First-principles data

At the r²SCAN level, the UHf3C4(001) surface in C2/m, monoclinic shows a work function φ of 2.39 eV.

According to r2SCAN+rVV10, 1T-tantalum(IV) selenide has an exfoliation energy per unit area of 23.9 meV Å⁻² and an exfoliation energy without dispersion correction of 5.5 meV Å⁻².

At the r²SCAN level, LaBiO3 in R3c, rhombohedral shows a volume of 17.1 Å^3/atom.

At the r2SCAN+rVV10 level, a neutral tellurium monovacancy in ordered Ba0.2Ca0.8Te in C2/m, monoclinic (Te-rich) shows an E_f of 4.58 eV.

According to HSE06, Mg9Zn3GeSe13 in R3, rhombohedral has a theoretical min. direct gap of 2.36 eV.

At the r²SCAN level, an interstitial hydrogen atom in Ru3Rh2ZnSi4 in C2/m, monoclinic (remark: in a cell of 20 atoms) shows a binding energy (BE) of one additional H atom of -1.45 eV and a change in cell volume induced by one extra hydrogen atom of 6.5 Å3.

At the HSE06 level, In2Se2S in R-3m, rhombohedral shows a theoretical min. direct gap of 1.32 eV and a theoretical SOC-corrected band gap of 0.81 eV.

At the r²SCAN level, potassium bismuthate in Fd-3m, cubic shows a mass density of 5.93 g/cm^3, an energy above the convex hull of competing phases of 19 meV/atom and an E_coh per atom of 3.60 eV/atom.

According to r²SCAN, LaHfF7 in P21/c, monoclinic has a magnetic moment of 0.00 μB per atom.

At the r2SCAN+rVV10 level, the Cs2PbSe2(11-1) surface in P21/c, monoclinic shows an ionization energy of 3.23 eV.

At the r²SCAN level, Ni5SiTe2 in I4/mmm, tetragonal shows a volume of 16.2 Å^3/atom.

At the HSE06 level, RbKCuP in P21/m, monoclinic shows a theoretical bandgap of 1.86 eV.

According to r²SCAN, the K2CdSnO4(101) surface in I-4, tetragonal has a surface energy of 0.71 J/m^2.

At the r²SCAN level, a neutral selenium monovacancy in BiOSe in I4/mmm, tetragonal (Se-rich) shows an E_f of 0.37 eV.

According to r²SCAN, Be2GaGeSiN5 in P21, monoclinic has a ΔHf of -0.97 eV/atom.

At the r2SCAN+rVV10 level, Cs3Ga2AlTe6 in C2/c, monoclinic shows a particle elongation (Gibbs–Wulff construction) of 2.31, a flatness of the equilibrium crystal habit of 1.06, a Wulff area ratio A_{hkl}/A_total for the dominant form of 36 %, a ⟨γ⟩_Wulff of 0.21 J/m^2, an energy of formation of a 5 nm nanocrystal of -0.834 eV/atom and a Wulff crystal sphericity of 0.84.

According to PBEsol, FeNb2O3 in P4/mmm, tetragonal has a volume of 11.5 Å^3/atom.

According to r²SCAN, magnesium titanium trioxide in P21/c, monoclinic has a volume of 9.9 Å^3/atom. In the lab, MgTiO3 (R-3) shows a volume of 10.26 Å³/atom (diffraction).

According to r²SCAN, Cu2Mg10Zn13Te24 in Pm has a mass density of 4.87 g/cm^3 and an E_coh per atom of 2.71 eV/atom.

According to r²SCAN, Cd3BeO4 in Pmn21 has a hydrogenic donor ionization energy ED of 27.3 meV, a donor Bohr radius of 25.2 Å and a static dielectric constant for point-charge screening of 10.4.

According to r²SCAN, NbNi5 in F-43m, cubic has a modulus of elasticity in shear of 112 GPa and a Young's modulus of 289 GPa.

At the PBEsol level, BaHfTi2N4 in P4/nmm, tetragonal shows a mass density of 7.15 g/cm^3, an energy above the convex hull of competing phases of 125 meV/atom and an electronic DOS g(EF) of 0.39 per eV per atom.

At the r²SCAN level, the Ta3WNi2(100) surface in Fmm2, orthorhombic (ISPIN = 1) shows a surface energy of 3.08 J/m^2.

According to HSE06, as a correction to r2SCAN, the calcium metatantalate(100) surface in Pbcn, orthorhombic (against: InP) has a HSE06-calculated ionization energy (IE) of 4.81 eV and an electron affinity (EA) from the HSE06 hybrid functional of -1.22 eV.